Simulation summary

## TaCr2Mn (F-43m), +2.4% biaxial strain parallel to (111)
r²SCAN results
density of states within about 0.2 eV of the Fermi energy: 0.490 states/eV per atom
average Fermi velocity: 2.335 10⁵ m/s
strain energy: 15.76 meV per atom
average in-plane normal stress (+ tensile, − compressive): 8.177 GPa

## NbSbO5 (P4/n)
r²SCAN results
calculated band gap Eg: 2.7 eV

## BeO (F-43m)
rSCAN results
atomic volume: 7 Å^3/atom
measured: BeO (P63mc): volume = 6.90 Å³/atom (diffraction)

## ThNF (R-3m), +1.5% biaxial strain parallel to (0001)
r²SCAN results
atomic volume: 16 Å^3/atom